- BaSrRu$_2$O$_6$ (space group Amm2), +1% biaxial strain parallel to (010): SevenNet-l3i5 (machine-learned potential) mean atomic volume 13.3 Å3/atom
- Cs$_4$Au$_6$S$_5$ (space group P31m), at a pressure of 1 GPa: DFT-r2SCAN mean atomic volume 31.4 Å3/atom [experiment: Cs4Au6S5 (P31m) at ambient pressure: volume 32.04 Å³/atom (diffraction)]
- L12 Ni$_3$Pt: DFT (LDA) mean atomic volume 11.3 Å3/atom
- WZ indium(III) phosphide: DFT-PBEsol mean atomic volume 25.4 Å3/atom [experiment: InP (F-43m): volume 25.03 Å³/atom (diffraction)]
- PtAl7 (space group Pmmm): DFT-PBEsol mean atomic volume 15.5 Å3/atom
- zinc aluminate spinel (space group Fd$\bar{3}$m), -1.6% biaxial strain parallel to (001): rigid-ion Morse (force field) mean atomic volume 9.2 Å3/atom [experiment: unstrained ZnAl2O4 (Fd-3m): volume 9.44 Å³/atom (diffraction)]
- GeSi$_3$ (space group R3m), at a pressure of 4 GPa: SCAN mean atomic volume 19.9 Å3/atom
- 2H-silicon: MACE-MPA-0 (machine-learned potential) mean atomic volume 20.6 Å3/atom [experiment: Si (Fd-3m): volume 20.02 Å³/atom (298 K, diffraction)]
- WMo3S8 (space group Imm2): GFN1-xTB (tight binding) (remark: doubtful: it relaxed to a cell whose proportions differ from the given one's by over 8%) mean atomic volume 17.6 Å3/atom
- K$_2$ClI (space group P4/mmm): MACE-MPA-0 (machine-learned potential) mean atomic volume 40.2 Å3/atom
- CaLaAuSi3 (space group Amm2): PET-MAD-S 1.6 (machine-learned potential) mean atomic volume 22.0 Å3/atom
- K$_2$AuGaCl$_6$ (space group Fm$\bar{3}$m): DFT-PBE mean atomic volume 26.6 Å3/atom
- GeSc$_2$Te$_4$ (space group I$\bar{4}$m2): CHGNet 0.3.0 (machine-learned potential) mean atomic volume 29.1 Å3/atom
- monoclinic lithium metazirconate: DFT-PBE mean atomic volume 10.4 Å3/atom
- Be$_2$TiGeO$_6$ (space group R3): MACE-MPA-0 (machine-learned potential) mean atomic volume 9.7 Å3/atom
- InGaPAs (space group R3m): DFT-PBE mean atomic volume 25.1 Å3/atom
- SnGe$_3$ (space group P3m1), +1.5% biaxial strain parallel to (11$\bar{2}$0): DFT (LDA) mean atomic volume 25.5 Å3/atom
- hafnium(IV) nitride (space group I$\bar{4}$3d): PET-OMat-S (machine-learned potential) mean atomic volume 15.5 Å3/atom
- Zn$_2$SeTe (space group P$\bar{4}$m2): PBE+D3 mean atomic volume 25.4 Å3/atom
- Cs$_3$La$_3$Si$_2$Br$_4$ (space group Cc): DFT-PBE mean atomic volume 42.0 Å3/atom
- K2TaNbO6 (space group Pm), -3% biaxial strain in the (001) plane: PET-MAD-S 1.6+D3(BJ) (machine-learned potential) mean atomic volume 12.6 Å3/atom
- In$_2$AlAs$_3$ (space group Imm2): DFT-PBEsol mean atomic volume 26.2 Å3/atom
- Pb$_3$Zr$_2$S$_7$ (space group I4/mmm): PET-OMat-S (machine-learned potential) mean atomic volume 25.6 Å3/atom
- Ga$_4$N$_3$P (space group P3m1), -4.5% biaxial strain parallel to (10$\bar{1}$0): GFN1-xTB (tight binding) mean atomic volume 14.7 Å3/atom